Simulation summary

Compound  Symmetry  Theory  Volume [A^3/atom]  experiment
Mn3B4  Immm  LDA  7  volume 8.24 Å³/atom (diffraction)
YNiGe3  Cmmm  r²SCANh  18  -
cubic SnNiCu$_{2}$  Fm$\bar{3}$m  LAK  14  volume 13.26 Å³/atom (diffraction)
zircon-type VHoO$_{4}$  -  revPBE  14  volume 13.30 Å³/atom (diffraction)
B20 FeGe  P2$_{1}$3  PBE0  14  volume 12.89 Å³/atom (diffraction)
anduoite (RuAs$_{2}$)  -  AM05  16  volume 16.61 Å³/atom (diffraction)
monoclinic MoCeO$_{4}$Cl  Pc  B3LYP  17  volume 15.71 Å³/atom (297 K, diffraction)
ZnSc2S4  Fd-3m  PBE  21  -
C15 ScIr2  Fd-3m  optB88-vdW  17  volume 16.53 Å³/atom (diffraction)
monoclinic MnCoNiLi$_{3}$O$_{6}$  C2  BLYP  9  -
AlNb$_{4}$C$_{3}$ MAX phase  -  r²SCAN+rVV10  13  -
siderite (FeCO3)  R-3c  r²SCAN+rVV10  10  volume 9.75 Å³/atom (diffraction)